At the RPBE level, the (100) CdHgS$_2$ surface [No. 31] (6.2 Å film) shows a calculated minimum direct energy gap of 1.776 eV.

At the PBE+D3(BJ) level, a sheet of Zr2Se3S [Cm] (2 layers) shows a calculated minimum direct energy gap of 0.387 eV.

At the RPBE+D3 level, the (110) LiGaO$_2$ surface [No. 123] (8.5 Å film) shows a calculated minimum direct energy gap of 1.131 eV. Experiment gives bulk LiGaO2 (Pna21) a band gap of 5.6 eV (powder, optical band gap).

At the DFT-PBEsol level, ZrSiC$_2$ [No. 160] shows a calculated minimum direct energy gap of 0.990 eV.

According to HSE06@PBE, SnSSe [No. 12] has a calculated minimum direct energy gap of 1.682 eV.

According to HSE06@PBE, the (100) surface of ZrO2 [Pca21] (8.0 Å film) has a calculated minimum direct energy gap of 5.585 eV. When bulk ZrO2 (monoclinic, P21/c) is measured, the smallest direct gap is 5.3 eV (electron energy loss spectroscopy).

At the DFT-PBE level, the (110) Ta$_2$O$_5$ surface [No. 65] (11.1 Å film) shows a calculated minimum direct energy gap of 2.768 eV. In experiments on bulk Ta2O5 (Amm2), the band gap is 4.0 eV (powder, diffuse reflectance).

According to DFT-r2SCAN, the (110) zinc-blende BAs surface (10.2 Å film) has a calculated minimum direct energy gap of 1.894 eV. When bulk BAs (zinc blende, F-43m) is measured, the smallest direct gap is 4.12 eV (300 K, spectroscopic ellipsometry).

According to HSE06@PBE, the (010) surface of Ba3P4 [Fdd2] (13.8 Å film) has a calculated minimum direct energy gap of 1.042 eV.

At the HSE06@PBE level, the (001) K$_4$NaCl$_5$ surface [No. 87] (12.3 Å film) shows a calculated minimum direct energy gap of 6.274 eV.

According to HSE06@PBE, M'-YTaO$_4$ [No. 13] has a calculated minimum direct energy gap of 6.371 eV. In experiments on YTaO4 (C2/c), the band gap is 5.0 eV (transmittance).

At the HSE06@PBE level, the (10-10) surface of Li3Al2GaO6 [P31m] (9.3 Å film) shows a calculated minimum direct energy gap of 3.698 eV.